DFT results

formula	space group	case	theory	remark	result	measured
rhombohedral ZnMgC₂N₄	R3̄m	-	hybrid DFT (HSE06)	-	theoretical band gap 4.13 eV	-
SnPb2STe2	C2/m	Immm order	PET-OMat-S (machine-learned potential)	-	energy relative to the Imm2 order 7.549 meV/atom	-
hexagonal Mo₂PtSe₂Te₄	P6̄m2	+2% biaxial strain in the (0001) plane	DFT (r2SCAN)	-	density of states within about 0.2 eV of the Fermi level 0.348 states/eV per atom	-
Zr3Zn4Si2	P-62m	-	OFR2	-	energy of formation -0.49 eV/atom	-
tetragonal AgAu₂Sb	P4/mmm	on the lattice of Pd2AgSb	DFT (PBEsol)	-	density of states within about 0.2 eV of the Fermi level 0.288 states/eV per atom; mean Fermi velocity 10.20 10⁵ m/s; elastic constant C11 269.6 GPa; elastic constant C12 156.2 GPa; elastic constant C13 229.4 GPa; elastic constant C33 222.2 GPa	-
hexagonal Fe₃UB₂	P6/mmm	+1.5% biaxial strain in the (0001) plane	DFT (PBEsol)	-	lowest optical phonon at the zone centre (negative if imaginary) 63.65 cm⁻¹	-
MoP	P63/mmc	+2% biaxial strain in the (0001) plane, other dimensions held	DFT-LDA	-	density of states within about 0.2 eV of the Fermi level 0.426 states/eV per atom; mean Fermi velocity 5.887 10⁵ m/s; energy relative to the unstrained cell 16.12 meV/atom; mean in-plane stress, positive in tension 9.055 GPa	-
AgCoI4	C2	-	DFT (PBEsol)	-	energy of formation -0.26 eV/atom	-
Mn4Pd5	I4/mmm	-	PET-OMat-S (machine-learned potential)	not the ground state	bulk modulus 114 GPa	-
rhombohedral Al₄AgLi₃O₈	R3̄m	-	hybrid DFT (HSE06)	-	theoretical smallest direct gap 5.585 eV; hole mass (harmonic mean over directions) 1.491 m_e	-
orthorhombic CrSiO₃	Pmma	spins up-up-down	SCAN0	-	largest spin moment on one atom 3.725 μB; energy relative to the parallel start -32.31 meV per Cr atom	-
orthorhombic Al₃InP₃Sb	Pmm2	+2% uniaxial strain along [001]	DFT-LDA	-	theoretical band gap 0.75 eV	-
Ba3Mo2O9	R-3m	-	WC	doubtful: it includes the strain energy of another functional's geometry	energy of formation -2.61 eV/atom	-
Rh4Pt6NiRu	P-1	-	DFT (PBEsol)	-	net moment 0.08 μB/atom	-
ScGaN2	P3m1	at 3 GPa	mBJ	-	mean electron mass 0.29 m_e	-
2H-zinc selenide	-	-	DFT (r2SCAN)	-	volume 22.8 Å³/atom	volume = 22.39 Å³/atom (diffraction)